Calculated properties

* K4OBr2 (I4/mmm): r²SCAN calculated direct band gap 1.387 eV
* NiPtSn2 (P-3m1): LDA electronic density of states near the Fermi level (within about 0.2 eV) 0.419 states/eV per atom, average electron speed at the Fermi level 8.407 10⁵ m/s
* Be3ZnSe4 (P-43m): r²SCAN direction-averaged optical dielectric constant 5.774, n_∞ (orientational average) 2.403, birefringence n_∥ − n_⊥ relative to the optic axis 0.000
* ordered Sr0.75Ca0.25Se2 (P2), ε_[001] = +2.4%, uniaxial: optB88-vdW calculated band gap 0.63 eV
* MgZr2Rh (P4mm): r²SCAN unit-cell parameter a 3.252 Å, lattice parameter c 7.439 Å, crystal density 6.535 g/cm3, average nearest-neighbour interatomic distance 2.851 Å, shortest Zr nearest-neighbour distance 2.748 Å, maximum distance from Zr to its first-shell neighbors 3.830 Å
* ordered Cd0.4Zn0.6S0.4Te0.6 (R3m): GGA-PBEsol lowest zone-centre optic mode frequency (negative when imaginary) 24.48 cm^-1
* monoclinic AgCNS, +1.5% shear deformation between [010] and [100]: r²SCAN (remark: doubtful: it relaxed to a cell whose proportions differ from the given one's by over 8%; without LO-TO splitting) maximum zone-center phonon frequency (no LO-TO splitting) 2185 cm^-1 [experimental value: unstrained AgCNS (C2/c): highest zone-centre phonon 2150 cm⁻¹ (powder, Raman)]
* LiPd2Sn (Fm-3m), fixed ZrPd2Sn cell: HSE electronic density of states near the Fermi level (within about 0.2 eV) 0.358 states/eV per atom, average electron speed at the Fermi level 10.02 10⁵ m/s
* Cd2SnO4 (Pbam), -1.2% biaxial strain in the (100) plane: MACE-MPA-0 (machine-learned potential) (remark: without LO-TO splitting) maximum zone-center phonon frequency (no LO-TO splitting) 576 cm^-1
* LaPd3Si (P4mm): revTPSS electronic density of states near the Fermi level (within about 0.2 eV) 0.594 states/eV per atom
* RuGa2Al6 (P-62m): GGA-PBEsol electronic density of states near the Fermi level (within about 0.2 eV) 0.278 states/eV per atom
* Rb3AgO2 (Ibam): r²SCAN crystal density 4.587 g/cm3, average nearest-neighbour interatomic distance 2.435 Å, unit-cell parameter a 6.370 Å, b-axis length 12.43 Å, lattice parameter c 7.246 Å, average nearest-neighbor distance at the 4-coordinate Rb site 2.911 Å